{"compound": "orthorhombic NiGe", "space_group": "Pnma, #62", "method": "the RPA on formation and cohesion (on PBEsol's orbitals)", "formation energy from exact exchange plus RPA correlation (EXX+RPA) [eV/atom]": -0.26}
{"compound": "LiZnN", "space_group": "F-43m", "method": "the RPA on formation and cohesion (on PBEsol's orbitals)", "formation energy from exact exchange plus RPA correlation (EXX+RPA) [eV/atom]": -0.36, "RPA cohesive energy [eV/atom]": 2.81, "expt.": "formation enthalpy -137 kJ/mol (powder, high-temperature oxide melt drop solution calorimetry)"}
{"compound": "La2BiAs", "space_group": "R-3m, #166", "method": "the RPA on formation and cohesion (on PBEsol's orbitals)", "remark": "from grey As", "formation energy from exact exchange plus RPA correlation (EXX+RPA) [eV/atom]": -1.39}
{"compound": "LiSrAs", "space_group": "Pnma, #62", "method": "the RPA on formation and cohesion (on PBEsol's orbitals)", "remark": "from grey As", "formation energy from exact exchange plus RPA correlation (EXX+RPA) [eV/atom]": -1.16}
{"compound": "fluorite-type NbH2", "method": "the RPA on formation and cohesion (on PBE's orbitals)", "formation energy from exact exchange plus RPA correlation (EXX+RPA) [eV/atom]": -0.21, "RPA cohesive energy [eV/atom]": 4.04, "expt.": "cohesive energy 4.13 eV per atom"}
{"compound": "half-Heusler ScPtBi", "method": "the RPA on formation and cohesion (on PBEsol's orbitals)", "formation energy from exact exchange plus RPA correlation (EXX+RPA) [eV/atom]": -1.01}
{"compound": "hexagonal HgO", "method": "the RPA on formation and cohesion (on PBE's orbitals)", "formation energy from exact exchange plus RPA correlation (EXX+RPA) [eV/atom]": -0.40, "RPA cohesive energy [eV/atom]": 1.79, "expt.": "formation enthalpy -90.18 kJ/mol (trigonal, 298.15 K); HgO (Pnma): cohesive energy 401.32 kJ/mol (enthalpy of atomisation at 298.15 K)"}
{"compound": "LaIrPtGeSi", "space_group": "P4/nmm", "method": "the RPA on formation and cohesion (on PBEsol's orbitals)", "formation energy from exact exchange plus RPA correlation (EXX+RPA) [eV/atom]": -1.02}
{"compound": "LiCaScF6", "space_group": "P-31c, #163", "method": "the RPA on formation and cohesion (on PBEsol's orbitals)", "formation energy from exact exchange plus RPA correlation (EXX+RPA) [eV/atom]": -3.88, "RPA cohesive energy [eV/atom]": 5.01}
{"compound": "Pt4AlSi", "space_group": "P4/nmm, #129", "method": "the RPA on formation and cohesion (on PBEsol's orbitals)", "formation energy from exact exchange plus RPA correlation (EXX+RPA) [eV/atom]": -0.74}
{"compound": "CsSnAs", "space_group": "C2/m, #12", "method": "the RPA on formation and cohesion (on PBEsol's orbitals)", "remark": "from white Sn", "formation energy from exact exchange plus RPA correlation (EXX+RPA) [eV/atom]": -0.48}
{"compound": "SrSi", "space_group": "Pnma, #62", "method": "the RPA on formation and cohesion (on PBEsol's orbitals)", "formation energy from exact exchange plus RPA correlation (EXX+RPA) [eV/atom]": -0.49, "RPA cohesive energy [eV/atom]": 3.41, "expt.": "SrSi (Cmcm): formation enthalpy -103.4 kJ/mol (powder, 298 K, Knudsen effusion mass spectrometry and weight loss)"}
{"compound": "Pd3In", "space_group": "Pm-3m, #221", "method": "the RPA on formation and cohesion (on PBEsol's orbitals)", "remark": "from fcc In", "formation energy from exact exchange plus RPA correlation (EXX+RPA) [eV/atom]": -0.49, "expt.": "Pd3In (I4/mmm): formation enthalpy -212.6 kJ/mol, or -0.5509 eV/atom (powder, 320 K, liquid-tin solution calorimetry)"}
{"compound": "LaPtGe3", "space_group": "I4mm, #107", "method": "the RPA on formation and cohesion (on PBEsol's orbitals)", "formation energy from exact exchange plus RPA correlation (EXX+RPA) [eV/atom]": -0.71}
{"compound": "YAlGe", "space_group": "Cmcm, #63", "method": "the RPA on formation and cohesion (on PBEsol's orbitals)", "formation energy from exact exchange plus RPA correlation (EXX+RPA) [eV/atom]": -0.74, "RPA cohesive energy [eV/atom]": 4.37}
{"compound": "BaSr2Sb2", "space_group": "P-3m1, #164", "method": "the RPA on formation and cohesion (on PBEsol's orbitals)", "formation energy from exact exchange plus RPA correlation (EXX+RPA) [eV/atom]": -1.19, "RPA cohesive energy [eV/atom]": 3.22}
{"compound": "BaB4O7", "space_group": "C2, #5", "method": "the RPA on formation and cohesion (on PBEsol's orbitals)", "formation energy from exact exchange plus RPA correlation (EXX+RPA) [eV/atom]": -2.80, "RPA cohesive energy [eV/atom]": 6.18}
{"compound": "vacancy-ordered double perovskite Rb2TeCl6", "method": "the RPA on formation and cohesion (on PBEsol's orbitals)", "formation energy from exact exchange plus RPA correlation (EXX+RPA) [eV/atom]": -1.41, "RPA cohesive energy [eV/atom]": 2.52, "expt.": "formation enthalpy -1231 kJ/mol (powder, 298 K, solution calorimetry in hydrochloric acid)"}
{"compound": "TlNb6S8", "space_group": "P-6, #174", "method": "the RPA on formation and cohesion (on PBEsol's orbitals)", "formation energy from exact exchange plus RPA correlation (EXX+RPA) [eV/atom]": -1.20}
{"compound": "CaPtSi", "space_group": "P21/c, #14", "method": "the RPA on formation and cohesion (on PBEsol's orbitals)", "formation energy from exact exchange plus RPA correlation (EXX+RPA) [eV/atom]": -0.93}
{"compound": "SrCa2N2", "space_group": "P-3m1", "method": "the RPA on formation and cohesion (on PBE's orbitals)", "formation energy from exact exchange plus RPA correlation (EXX+RPA) [eV/atom]": -0.71, "RPA cohesive energy [eV/atom]": 3.54}
{"compound": "BaCuAs", "space_group": "P63/mmc, #194", "method": "the RPA on formation and cohesion (on PBEsol's orbitals)", "remark": "from grey As", "formation energy from exact exchange plus RPA correlation (EXX+RPA) [eV/atom]": -0.90}
{"compound": "ScPtSn", "space_group": "P-62m, #189", "method": "the RPA on formation and cohesion (on PBEsol's orbitals)", "remark": "from white Sn", "formation energy from exact exchange plus RPA correlation (EXX+RPA) [eV/atom]": -1.09}
{"compound": "ScZrSi2", "space_group": "P21/m, #11", "method": "the RPA on formation and cohesion (on PBEsol's orbitals)", "remark": "from hcp Zr", "formation energy from exact exchange plus RPA correlation (EXX+RPA) [eV/atom]": -0.87}